DFT results

When Ni (space group P6/mmm) is calculated with r2SCAN meta-GGA, the average DOS within approximately ±0.2 eV of the Fermi level is 1.402 states/eV per atom, the mean Fermi speed is 2.021 10⁵ m/s, the spin polarisation near the Fermi level is -79.36 % and the highest spin moment of any atom is 0.714 Bohr magnetons. In experiments on Ni (Fm-3m), the ordered moment is 0.62 μB (for Ni, neutron scattering).
When Ti₃CN₂ (space group Immm, #71) (ε_biax = -2.4% in the (001) plane, all other strains zero) is calculated with DFT (PBE), the average DOS within approximately ±0.2 eV of the Fermi level is 0.344 states/eV per atom, the strain-induced change in total energy is 25.21 meV atom⁻¹ and the mean in-plane stress σ∥ (positive = tensile) is -18.01 GPa.
We ran GFN1-xTB (tight binding) on Si₂C₃ (space group R3m, #160) (remark: doubtful: it relaxed to a cell whose proportions differ from the given one's by over 8%) and found that its average DOS within approximately ±0.2 eV of the Fermi level is 0.119 states/eV per atom.
When ordered Hf₀.₅Zr₀.₅C (space group R3̄m, #166) is calculated with DFT (PBEsol), the average DOS within approximately ±0.2 eV of the Fermi level is 0.146 states/eV per atom.
When TaSi (space group Cmmm) is calculated with LAK, the average DOS within approximately ±0.2 eV of the Fermi level is 0.377 states/eV per atom and the mean Fermi speed is 8.873 10⁵ m/s.
We ran DFT (PBEsol) on AgCuAl (space group I4mm, #107) (16 GPa) and found that its average DOS within approximately ±0.2 eV of the Fermi level is 0.209 states/eV per atom and its mean Fermi speed is 11.04 10⁵ m/s.
We ran DFT-LDA on ordered Zr₀.₅Ti₀.₅Se₂ (space group P3̄m1, #164) (with the lattice vectors of ZrTiS₄) and found that its average DOS within approximately ±0.2 eV of the Fermi level is 0.276 states/eV per atom.
We ran DFT-LDA on A15 V3Ir (space group Pm-3n) and found that its average DOS within approximately ±0.2 eV of the Fermi level is 0.670 states/eV per atom.
When Hf2Mo3C5 (space group R-3m) (+3% biaxial strain in the (0001) plane, other dimensions held) is calculated with DFT (PBEsol), the average DOS within approximately ±0.2 eV of the Fermi level is 0.493 states/eV per atom, the strain-induced change in total energy is 42.11 meV atom⁻¹ and the mean in-plane stress σ∥ (positive = tensile) is 15.78 GPa.
When Ir₃NiSi₄ (space group R3, #146) is calculated with DFT-LDA, the average DOS within approximately ±0.2 eV of the Fermi level is 0.287 states/eV per atom.
We ran DFT (PBE) on GeZr₂O₆ (space group I4/mmm, #139) (remark: doubtful) and found that its average DOS within approximately ±0.2 eV of the Fermi level is 0.023 states/eV per atom.
We ran DFT (PBE) on LaZn (space group Pm3̄m, #221) and found that its average DOS within approximately ±0.2 eV of the Fermi level is 1.005 states/eV per atom, its mean Fermi speed is 4.409 10⁵ m/s, its GH is 26.64 GPa, its aggregate Young's modulus Y (VRH) is 67.40 GPa, its second-order elastic constant C11 is 67.32 GPa and its second-order elastic constant C12 is 38.03 GPa.
We ran DFT (PBEsol) on AgCuNiAl (space group F4̄3m, #216) and found that its average DOS within approximately ±0.2 eV of the Fermi level is 0.414 states/eV per atom, its mean Fermi speed is 8.143 10⁵ m/s, its GH is 28.60 GPa, its aggregate Young's modulus Y (VRH) is 80.80 GPa, its second-order elastic constant C11 is 156.9 GPa and its second-order elastic constant C12 is 153.2 GPa.
When hexagonal niobium disilicide (ε_biax = -3.6% in the (0001) plane, all other strains zero) is calculated with DFT (PBEsol), the average DOS within approximately ±0.2 eV of the Fermi level is 0.422 states/eV per atom, the strain-induced change in total energy is 60.29 meV atom⁻¹ and the mean in-plane stress σ∥ (positive = tensile) is -19.77 GPa.
When PtNiCu₃ (space group R3m, #160) is calculated with WC, the average DOS within approximately ±0.2 eV of the Fermi level is 0.757 states/eV per atom, the spin polarisation near the Fermi level is -42.32 % and the highest spin moment of any atom is 0.423 Bohr magnetons.
We ran DFT (PBE) on Ga₂B₃N₄As (space group R3m, #160) (under biaxial strain of -1.2% in the (0001) plane) and found that its average DOS within approximately ±0.2 eV of the Fermi level is 0.130 states/eV per atom.